tetragonal LaVO4 (space group I41/amd) | PBEsol | atomic volume: 14.9 A^3/atom; vs measured: LaVO4 (P21/c): volume = 13.90 Å³/atom (293 K, diffraction)
Al$_{2}$GaP$_{3}$ (space group No. 71) | GFN1-xTB (tight binding) | atomic volume: 17.7 A^3/atom
D022 Al$_{3}$Nb, -2.4% (110) biaxial strain | SCAN+rVV10 | atomic volume: 15.0 A^3/atom
CdCa$_{2}$O$_{3}$ (space group No. 164) | PET-OMAD-S (machine-learned potential) | atomic volume: 13.3 A^3/atom
ZnZrSc$_{2}$C (space group No. 123) | HSE06 | atomic volume: 18.1 A^3/atom
In3AlP3As (space group Amm2) | r²SCAN | atomic volume: 25.0 A^3/atom
Hf2ZrSnSe8 (space group P3m1) | PET-OMat-S+D3(BJ) (machine-learned potential) | atomic volume: 24.7 A^3/atom
rhombohedral Ag4EuSb2 (space group R-3m) | MACE-MPA-0 (machine-learned potential) | atomic volume: 23.3 A^3/atom; vs measured: volume = 22.72 Å³/atom (295 K, diffraction)